DFT results

## Mg2Rh5B4 in Fmmm
mBEEF results
remark: doubtful: it includes the strain energy of another functional's geometry
heat of formation: -0.5 eV/atom

## SrLa2Cu6 in P6/mmm
DFT-HSE06 results
remark: doubtful: it includes the strain energy of another functional's geometry
heat of formation: -0.1 eV/atom

## TiNiGe2 in P4/nmm
DFT (LDA) results
remark: doubtful: it includes the strain energy of another functional's geometry
heat of formation: -0.5 eV/atom

## Pt5Se2S2 in Pc
MS-PBEl results
remark: doubtful: it includes the strain energy of another functional's geometry
heat of formation: -0.2 eV/atom

## Sc5As4Se in I4/m
DFT-r2SCAN results
heat of formation: -1.7 eV/atom

## Li3PTe2Se2 in Pc
PET-OMat-S (machine-learned potential) results
heat of formation: -0.6 eV/atom

## SnSe3 in P2_1/m
DFT-PBEsol results
heat of formation: -0.2 eV/atom

## L21 GdCu2In
OFR2 results
remark: doubtful: it includes the strain energy of another functional's geometry
heat of formation: -0.3 eV/atom

## Al4Se4TeS in Pmm2
PET-OMat-S+D3(BJ) (machine-learned potential) results
heat of formation: -0.8 eV/atom

## Pd3PtO2Cl4 in C2/m
DFT-r2SCAN results
heat of formation: -0.6 eV/atom

## Tl2ReBr6 in C2/m, two-dimensional crystal, 1-layer
rVV10 results
remark: not the ground state
heat of formation: -0.7 eV/atom

## CeCuOTe in P4/nmm
DFT-PBEsol results
heat of formation: -1.8 eV/atom

## BaSr3Au6 in Amm2
DFT-r2SCAN results
heat of formation: -0.8 eV/atom

## FeCoPt2O6 in Cmmm
DFT-r2SCAN results
heat of formation: -0.9 eV/atom

## Ag2BiO3 in Pnn2
OFR2 results
remark: doubtful: it includes the strain energy of another functional's geometry
heat of formation: -0.6 eV/atom

## Y3ScO6 in R-3
WC results
remark: doubtful: it includes the strain energy of another functional's geometry
heat of formation: -3.8 eV/atom

## MgPb3S2Se2 in R-3m
r²SCAN+rVV10 results
remark: doubtful: it includes the strain energy of another functional's geometry
heat of formation: -0.9 eV/atom

## Hf2Ta4SiGe3 in Amm2
DFT-PBEsol results
heat of formation: -0.5 eV/atom

## Ta2Nb2V3C7 in R-3m
DFT-r2SCAN results
heat of formation: -0.6 eV/atom

## TaVFe2P2 in Pmn21
AM05 results
remark: doubtful: it includes the strain energy of another functional's geometry
heat of formation: -1.0 eV/atom

## Mg3Y3Au2Ga in P-62m
r²SCAN+SOC results
remark: doubtful: it includes the strain energy of another functional's geometry
heat of formation: -0.7 eV/atom

## Pb2SnSSe2 in Imm2
DFT-r2SCAN results
heat of formation: -0.6 eV/atom

## LaSiO3F in P-62m
DFT-PBEsol results
heat of formation: -3.1 eV/atom

## MgCdZn2Se4 in Cm
r²SCAN+D3(BJ)-ATM results
remark: doubtful: it includes the strain energy of another functional's geometry
heat of formation: -1.0 eV/atom

## CaGeO3 perovskite in Pnma
SCAN+rVV10 results
remark: doubtful: it includes the strain energy of another functional's geometry
heat of formation: -2.6 eV/atom
expt.: CaGeO3 (triclinic, P-1): formation enthalpy -2.6642 eV/atom (298 K)

## Nb2Au in P4/nmm
MACE-MPA-0 (machine-learned potential) results
heat of formation: -0.1 eV/atom

## rutile-type PdF2 in P4_2/mnm
DFT-r2SCAN results
heat of formation: -1.3 eV/atom
expt.: formation enthalpy -495 kJ/mol (at 298 K, by solution calorimetry)

## Mg2Pt5P2 in P4/mmm
DFT-r2SCAN results
heat of formation: -0.7 eV/atom

## LiBaSr3Bi3O12 in R-3m
DFT-r2SCAN results
heat of formation: -2.0 eV/atom

## Hf3TiSe8 in R-3m
BEEF-vdW results
remark: doubtful: it includes the strain energy of another functional's geometry
heat of formation: -1.2 eV/atom

## Ti5In2Bi in I4/mmm
r²SCAN+rVV10 results
heat of formation: -0.2 eV/atom

## Ti6C2N in P4_2/mnm
DFT-PBEsol results
heat of formation: -1.0 eV/atom